{"formula": "WC-type CrC", "xc": "GGA-PBEsol", "a-axis length [Å]": 2.676, "lattice parameter c [Å]": 2.606, "crystallographic density D_x [g/cm³]": 6.577, "average nearest-neighbor distance [Å]": 2.021, "shortest interatomic contact [Å]": 2.021}
{"formula": "AgLi2Sb", "sg": "F-43m", "xc": "r²SCAN", "a-axis length [Å]": 6.615, "crystallographic density D_x [g/cm³]": 5.587, "average nearest-neighbor distance [Å]": 2.865, "average bond length from Sb to its 8 closest atoms [Å]": 2.865, "measured": "a = 6.583 Å (diffraction)"}